Calculated properties

crystal, symmetry, functional, average volume per atom [Å³ per atom], experimental value
MgCuP, "Pnma, #62", DFT (r2SCAN), 14.7, -
K2MgPd2, "P4/nmm, #129", DFT (r2SCAN), 36.5, -
Na2HgSiS4, "I-4, #82", r2SCAN+rVV10, 23.8, -
cinnabar mercury(II) telluride, "P3_121, #152", DFT (r2SCAN), 32.8, HgTe (F-43m): volume = 34.01 Å³/atom (diffraction)
GaGeSe, "R-3m, #166", r2SCAN+rVV10, 24.1, -
Ca5Sb3H, "I4/mcm, #140", hybrid DFT (HSE06), 27.7, -
Hf2MoB2, "P4/mbm, #127", DFT (PBEsol), 13.0, -
Li2Mg6Si3, Immm, DFT (r2SCAN), 18.5, -
KLi2Cu3As2, R-3m, r2SCAN+rVV10, 17.6, -
CsHf2O3(OH)3, "R3, #146", DFT (r2SCAN), 14.4, -
CaBe2Ge2-type SrPd2Sb2, -, DFT (r2SCAN), 23.5, -
Sc2PCl2, "P-3m1, #164", r2SCAN+rVV10, 21.2, -
Ti3Mo2Si3B, P63/mcm, DFT (r2SCAN), 13.6, -
KBr2Cl, "P2_1/m, #11", r2SCAN+rVV10, 34.4, -
CsCaPd2H4, "P4/mmm, #123", DFT (r2SCAN), 14.6, -
Th2RuSi3, "Imm2, #44", r2SCAN+rVV10, 20.4, -